First-principles data

r2SCAN meta-GGA predicts that tetragonal Lu₃O₄At [#123] has a VRH shear modulus G of 35.96 GPa, a Young's modulus (Voigt–Reuss–Hill average) of 92.90 GPa, a C11 of 209.0 GPa, a C12 of 72.76 GPa and a C13 of 23.09 GPa.

r2SCAN+D3(BJ) predicts that monoclinic C₅H₄Br₂OS₂ [#15] has a VRH shear modulus G of 7.55 GPa, a Young's modulus (Voigt–Reuss–Hill average) of 18.80 GPa and a Hill-averaged Poisson ratio of 0.244.

Stillinger-Weber (force field) predicts that orthorhombic Zn₂Cd₂S₂SeTe [#38] has a VRH shear modulus G of 33.19 GPa, a Young's modulus (Voigt–Reuss–Hill average) of 85.53 GPa, a Hill-averaged Poisson ratio of 0.289, an isotropic aggregate VP of 4.645 km/s, a S-wave velocity of the polycrystalline material of 2.532 km/s and a Debye temperature derived from elastic moduli of 287.1 K.

r2SCAN+D3(BJ) gives rhombohedral Hf₂PtS₆ [#148] a VRH shear modulus G of 19.97 GPa, a Young's modulus (Voigt–Reuss–Hill average) of 50.76 GPa, a C11 of 117.1 GPa, a C12 of 41.08 GPa and a C13 of 12.64 GPa.

PET-MAD-S 1.6 (machine-learned potential) gives monoclinic Li₂CuPS₄ [#7] a VRH shear modulus G of 20.37 GPa, a Young's modulus (Voigt–Reuss–Hill average) of 53.14 GPa, a Hill-averaged Poisson ratio of 0.304, an isotropic aggregate VP of 5.257 km/s, a S-wave velocity of the polycrystalline material of 2.787 km/s and a Debye temperature derived from elastic moduli of 349.2 K.

DFT (PBEsol) gives cubic Ir₇Zn [#225] a VRH shear modulus G of 181.7 GPa, a Young's modulus (Voigt–Reuss–Hill average) of 464.4 GPa, a C11 of 510.4 GPa, a C12 of 267.3 GPa, a C44 of 237.9 GPa and a Hill-averaged Poisson ratio of 0.278.

GFN1-xTB (tight binding) predicts that tetragonal Nb₇Ru [#139] has a VRH shear modulus G of 44.05 GPa, a Young's modulus (Voigt–Reuss–Hill average) of 117.6 GPa, a C11 of 178.7 GPa, a C12 of 85.22 GPa, a C13 of 92.37 GPa and a C33 of 169.1 GPa.

PET-OMat-S+D3(BJ) (machine-learned potential) gives monoclinic MgZn₃Hg₂S₂Se₄ [#8] a VRH shear modulus G of 19.66 GPa, a Young's modulus (Voigt–Reuss–Hill average) of 52.96 GPa, a Hill-averaged Poisson ratio of 0.347, an isotropic aggregate VP of 3.818 km/s, a S-wave velocity of the polycrystalline material of 1.849 km/s and a Debye temperature derived from elastic moduli of 214.2 K.

DFT (PBEsol) gives monoclinic Mg₄ZnSeTe₄ [#8] a VRH shear modulus G of 13.88 GPa, a Young's modulus (Voigt–Reuss–Hill average) of 37.37 GPa, a Hill-averaged Poisson ratio of 0.346, an isotropic aggregate VP of 3.808 km/s and a S-wave velocity of the polycrystalline material of 1.847 km/s.

PET-OMat-S (machine-learned potential) gives orthorhombic SrCaPd₂Al₆ [#38] a VRH shear modulus G of 28.24 GPa, a Young's modulus (Voigt–Reuss–Hill average) of 74.66 GPa, a Hill-averaged Poisson ratio of 0.322, an isotropic aggregate VP of 5.149 km/s, a S-wave velocity of the polycrystalline material of 2.639 km/s and a Debye temperature derived from elastic moduli of 321.2 K.

EAM (force field) predicts that orthorhombic Co₇Ag [#42] has a VRH shear modulus G of 55.61 GPa, a Young's modulus (Voigt–Reuss–Hill average) of 150.5 GPa, a Hill-averaged Poisson ratio of 0.353, an isotropic aggregate VP of 5.208 km/s, a S-wave velocity of the polycrystalline material of 2.484 km/s and a Debye temperature derived from elastic moduli of 363.5 K.

PET-MAD-S 1.6 (machine-learned potential) predicts that monoclinic Ca₆STeSe₄ [#12] has a VRH shear modulus G of 33.80 GPa, a Young's modulus (Voigt–Reuss–Hill average) of 82.65 GPa, a Hill-averaged Poisson ratio of 0.222, an isotropic aggregate VP of 5.052 km/s, a S-wave velocity of the polycrystalline material of 3.018 km/s and a Debye temperature derived from elastic moduli of 332.7 K.

MACE-MPA-0 (machine-learned potential) gives monoclinic YTeS [#8] a VRH shear modulus G of 20.19 GPa, a Young's modulus (Voigt–Reuss–Hill average) of 53.11 GPa, a Hill-averaged Poisson ratio of 0.315, an isotropic aggregate VP of 3.996 km/s, a S-wave velocity of the polycrystalline material of 2.076 km/s and a Debye temperature derived from elastic moduli of 224.2 K.

MACE-MPA-0 (machine-learned potential) predicts that Cu2MnGeSe4 [Pmn21] has a VRH shear modulus G of 16.52 GPa, a Young's modulus (Voigt–Reuss–Hill average) of 44.97 GPa, a Hill-averaged Poisson ratio of 0.361, an isotropic aggregate VP of 3.833 km/s, a S-wave velocity of the polycrystalline material of 1.788 km/s and a Debye temperature derived from elastic moduli of 211.0 K.

PET-OMat-S (machine-learned potential) gives tetragonal V₂Al [#139] (on the lattice of Nb2Al) a VRH shear modulus G of 37.68 GPa, a Young's modulus (Voigt–Reuss–Hill average) of 87.29 GPa, a C11 of 72.12 GPa, a C12 of 35.93 GPa, a C13 of 18.77 GPa and a C33 of 91.82 GPa.

MACE-MPA-0 (machine-learned potential) gives tetragonal CrFe₂Ni₉ [#123] a VRH shear modulus G of 106.1 GPa, a Young's modulus (Voigt–Reuss–Hill average) of 271.7 GPa, a C11 of 304.3 GPa, a C12 of 159.4 GPa, a C13 of 154.2 GPa and a C33 of 309.6 GPa.

PET-OMat-S (machine-learned potential) predicts that tetragonal MgFePd₆ [#107] has a VRH shear modulus G of 50.64 GPa, a Young's modulus (Voigt–Reuss–Hill average) of 135.2 GPa, a C11 of 173.2 GPa, a C12 of 114.2 GPa, a C13 of 120.7 GPa and a C33 of 175.5 GPa.

PET-OMAD-S (machine-learned potential) predicts that trigonal Tl₂S [#164] (on the lattice of Tl2Se) (remark: doubtful: a control may not isolate what it is meant to, or may not be quite as described) has a VRH shear modulus G of 8.43 GPa, a Young's modulus (Voigt–Reuss–Hill average) of 21.03 GPa, a C11 of 29.62 GPa, a C12 of 7.01 GPa, a C13 of 10.56 GPa and a C33 of 14.62 GPa.

r2SCAN meta-GGA predicts that BaCaAsH [P63mc] (on the lattice of BaCaPH) has a VRH shear modulus G of 17.60 GPa, a Young's modulus (Voigt–Reuss–Hill average) of 46.03 GPa, a C11 of 72.11 GPa, a C12 of 33.48 GPa and a C13 of 32.48 GPa.

PET-OMat-S (machine-learned potential) predicts that tetragonal AgYTe₂ [#122] has a VRH shear modulus G of 4.51 GPa, a Young's modulus (Voigt–Reuss–Hill average) of 12.95 GPa, a C11 of 36.64 GPa, a C12 of 30.01 GPa, a C13 of 32.60 GPa and a C33 of 41.95 GPa.

MACE-MPA-0 (machine-learned potential) gives orthorhombic Sr₂PbS₃ [#71] a VRH shear modulus G of 28.85 GPa, a Young's modulus (Voigt–Reuss–Hill average) of 72.20 GPa, a maximum zone-centre phonon frequency ω_max of the modelled cell of 221.5 cm-1, a Hill-averaged Poisson ratio of 0.251, an isotropic aggregate VP of 4.252 km/s and a S-wave velocity of the polycrystalline material of 2.451 km/s.

PET-OMat-S (machine-learned potential) predicts that orthorhombic FeIrN₄ [#18] has a VRH shear modulus G of 183.6 GPa, a Young's modulus (Voigt–Reuss–Hill average) of 454.8 GPa, a Hill-averaged Poisson ratio of 0.239, an isotropic aggregate VP of 7.359 km/s, a S-wave velocity of the polycrystalline material of 4.311 km/s and a Debye temperature derived from elastic moduli of 696.7 K.

PET-OMat-S (machine-learned potential) predicts that Sn3Si7 [Cm] has a VRH shear modulus G of 42.56 GPa, a Young's modulus (Voigt–Reuss–Hill average) of 105.0 GPa, a Hill-averaged Poisson ratio of 0.234, an empirical-model Hv of 6.427 GPa, an isotropic aggregate VP of 5.719 km/s and a S-wave velocity of the polycrystalline material of 3.372 km/s.

PET-OMat-S (machine-learned potential) predicts that orthorhombic TiTa₂NiAl₈ [#69] (Fmmm order with 100% unlike pairs) has a VRH shear modulus G of 64.22 GPa, a Young's modulus (Voigt–Reuss–Hill average) of 163.8 GPa, a maximum zone-centre phonon frequency ω_max of the modelled cell of 398.8 cm-1, an energy relative to the Pmm2 ordering of 22.65 meV atom⁻¹, a Hill-averaged Poisson ratio of 0.275 and an isotropic aggregate VP of 5.830 km/s.

SevenNet-0 (machine-learned potential) gives tetragonal Ni₅InAs [#123] a VRH shear modulus G of 36.46 GPa, a Young's modulus (Voigt–Reuss–Hill average) of 101.7 GPa, a C11 of 200.2 GPa, a C12 of 139.9 GPa, a C13 of 145.6 GPa and a C33 of 180.0 GPa.

SevenNet-l3i5 (machine-learned potential) predicts that CsMg2Hg2As3 [Pmmm] has a VRH shear modulus G of 11.01 GPa, a Young's modulus (Voigt–Reuss–Hill average) of 28.55 GPa, a Hill-averaged Poisson ratio of 0.297, an isotropic aggregate VP of 2.532 km/s, a S-wave velocity of the polycrystalline material of 1.361 km/s and a Debye temperature derived from elastic moduli of 148.6 K.

DFT (PBEsol) gives trigonal Hg₃ZnS₂Se₂ [#156] a VRH shear modulus G of 16.05 GPa, a Young's modulus (Voigt–Reuss–Hill average) of 43.97 GPa, a C11 of 73.13 GPa, a C12 of 45.63 GPa, a C13 of 42.50 GPa and a C33 of 103.0 GPa.

r2SCAN meta-GGA predicts that rhombohedral Mn₂Co₃GaS₈ [#166] (remark: not the ground state) has a VRH shear modulus G of 46.62 GPa, a Young's modulus (Voigt–Reuss–Hill average) of 121.0 GPa, a C11 of 169.0 GPa, a C12 of 66.06 GPa, a C13 of 62.12 GPa and a C33 of 179.7 GPa.

r2SCAN meta-GGA predicts that zinc-blende InSb [#216] has a VRH shear modulus G of 22.45 GPa, a Young's modulus (Voigt–Reuss–Hill average) of 57.44 GPa, a C11 of 63.41 GPa, a C12 of 33.35 GPa, a C44 of 29.39 GPa and a Hill-averaged Poisson ratio of 0.279. As measured, InSb (F-43m) has a shear modulus of 22.1 GPa (isotropic average of measured elastic constants), a Young's modulus of 61.9 GPa (zincblende, isotropic polycrystal average), a C11 of 67.2 GPa (zincblende, 298 K), a C12 of 36.5 GPa (300 K), a C44 of 30.2 GPa (cubic, single crystal, 298 K) and a Poisson's ratio of 0.27 (sphalerite).

PET-MAD-S 1.6+D3(BJ) (machine-learned potential) gives trigonal InGa₇Se₅S₃ [#156] a VRH shear modulus G of 20.58 GPa, a Young's modulus (Voigt–Reuss–Hill average) of 51.67 GPa, a C11 of 101.5 GPa, a C12 of 29.60 GPa, a C13 of 11.62 GPa and a C33 of 42.57 GPa.

DFT (PBEsol) predicts that tetragonal MgHg₂ZnTe₄ [#82] (on the lattice of CdHg2ZnTe4) has a VRH shear modulus G of 15.32 GPa, a Young's modulus (Voigt–Reuss–Hill average) of 40.86 GPa, a C11 of 52.92 GPa, a C12 of 34.39 GPa and a C13 of 34.86 GPa.

SevenNet-0 (machine-learned potential) gives tetragonal Sr₃Al₂O₆ [#139] a VRH shear modulus G of 65.42 GPa, a Young's modulus (Voigt–Reuss–Hill average) of 165.5 GPa, a C11 of 181.6 GPa, a C12 of 122.0 GPa, a C13 of 58.00 GPa and a C33 of 218.9 GPa.